HSE06+BSE predicts that ordered LiSn₀.₅Ge₀.₅S₂ (Cm) (under biaxial strain of -1.5% in the (100) plane) has a refractive index at 589 nm with excitons of 3.114.
HSE06+BSE gives TlGaO₂ (Ima2) a refractive index at 589 nm with excitons of 2.609.
Measurements on unstrained BaAl2O4 (P63) find a refractive index of 1.683 (at 589 nm). HSE06+BSE predicts that high-temperature hexagonal BaAl₂O₄ (uniaxial [0001] strain of +2.4%) has a refractive index at 589 nm with excitons of 1.792.
HSE06+BSE predicts that MgLa₂SiO₆ (R-3) (under biaxial strain of -2.4% in the (0001) plane) has a refractive index at 589 nm with excitons of 2.148.
G0W0+BSE predicts that CdHfO₃ (R-3) has a refractive index at 589 nm with excitons of 2.127.
Experiment gives unstrained ZrO2 (phase not stated) a refractive index of 2.19 (average index). HSE06+BSE gives ZrO₂ (Pca2₁) (strained +1.5% in shear between [010] and [100]) a refractive index at 589 nm with excitons of 2.341.
HSE06+BSE predicts that Sr₂BiNbO₆ (C2/m) has a refractive index at 589 nm with excitons of 2.597.
When Mg2GeO4 (spinel, Fd-3m) at ambient pressure is measured, the refractive index is 1.768 (at 589 nm). HSE06+BSE predicts that spinel Mg₂GeO₄ (under 7.5 GPa) has a refractive index at 589 nm with excitons of 1.821.
HSE06+BSE predicts that La₃LuSc₂O₉ (P3m1) (under biaxial strain of -1% in the (0001) plane) has a refractive index at 589 nm with excitons of 2.186.
HSE06+BSE predicts that SbOCl (P4/nmm) has a refractive index at 589 nm with excitons of 2.785.
HSE06+BSE gives orthorhombic MgSiN₂ (Pna2₁) (uniaxial [001] strain of +1.6%) a refractive index at 589 nm with excitons of 2.157.
HSE06+BSE predicts that ordered Sr₀.₅Ca₀.₅Lu₂O₄ (Amm2) has a refractive index at 589 nm with excitons of 2.067.
G0W0+BSE predicts that ordered Ge₀.₂₅Si₀.₇₅O₂ (Cmmm) (same cell size and shape as SnSi₃O₈) has a refractive index at 589 nm with excitons of 1.873.
HSE06+BSE predicts that chalcopyrite LiGaSe₂ (same cell size and shape as LiAlSe₂) has a refractive index at 589 nm with excitons of 2.671.
HSE06+BSE gives ordered Hf₀.₇₅Zr₀.₂₅O₂ (Cc) a refractive index at 589 nm with excitons of 2.355.
In experiments on Ca2SiO4 (Pnma), the refractive index is 1.645 (powder, at 589 nm, middle principal value, petrographic microscope). HSE06+BSE predicts that γ-Ca2SiO4 (Pnma) has a refractive index at 589 nm with excitons of 1.713.
HSE06+BSE gives Ba3Y4O9 (R3) (+2% biaxial strain in the (10-10) plane) a refractive index at 589 nm with excitons of 2.085.
HSE06+BSE gives MgBe3Se4 (P-43m) (-1.5% biaxial strain in the (001) plane) a refractive index at 589 nm with excitons of 2.583.
As measured, unstrained ZnGa2O4 (Fd-3m) has a refractive index of 1.91 (spectroscopic ellipsometry). HSE06+BSE predicts that spinel ZnGa2O4 (Fd-3m) (+1.6% uniaxial strain along [001]) has a refractive index at 589 nm with excitons of 2.001.
HSE06+BSE gives CaAt₂ (P-3m1) (under biaxial strain of +3% in the (0001) plane) a refractive index at 589 nm with excitons of 2.345.
HSE06+BSE predicts that MgAlInPbO₆ (R3) has a refractive index at 589 nm with excitons of 2.220.
HSE06+BSE predicts that Sr₂MgBr₆ (C2/m) has a refractive index at 589 nm with excitons of 2.095.
HSE06+BSE gives Y3O4Br (P4/mmm) a refractive index at 589 nm with excitons of 2.085.
G0W0+BSE predicts that Mg₂SnSi₂O₈ (C2/m) (same cell size and shape as Mg₂SnGe₂O₈) has a refractive index at 589 nm with excitons of 1.845.
G0W0+BSE gives Sn₂HfPbO₆ (P4mm) a refractive index at 589 nm with excitons of 2.515.
G0W0+BSE gives HgI (I4/mmm) (-2% biaxial strain in the (001) plane) a refractive index at 589 nm with excitons of 3.298.
HSE06+BSE predicts that LaYO₃ (P-6m2) (under biaxial strain of +1.6% in the (0001) plane) has a refractive index at 589 nm with excitons of 1.927.
When unstrained Al2SiO5 (kyanite, P-1) is measured, the refractive index is 1.72 (natural mineral). G0W0+BSE gives kyanite (Al2SiO5) (P-1) (-1.5% uniaxial strain along [010]) a refractive index at 589 nm with excitons of 1.694.
Experimentally, unstrained MgSiO3 (amorphous) has a refractive index of 1.5802 (at 589 nm, glass). HSE06+BSE gives post-perovskite MgSiO₃ (uniaxial [100] strain of +2.4%) a refractive index at 589 nm with excitons of 1.823.
HSE06+BSE predicts that Pb₂LaTaO₆ (C2/m) has a refractive index at 589 nm with excitons of 2.522.
HSE06+BSE gives double perovskite Ba₂YSbO₆ (Fm-3m) (strained +6.75% in shear between [110] and [001]) a refractive index at 589 nm with excitons of 2.079.
HSE06+BSE gives ScCa2TaO6 (Fm-3m) a refractive index at 589 nm with excitons of 2.215.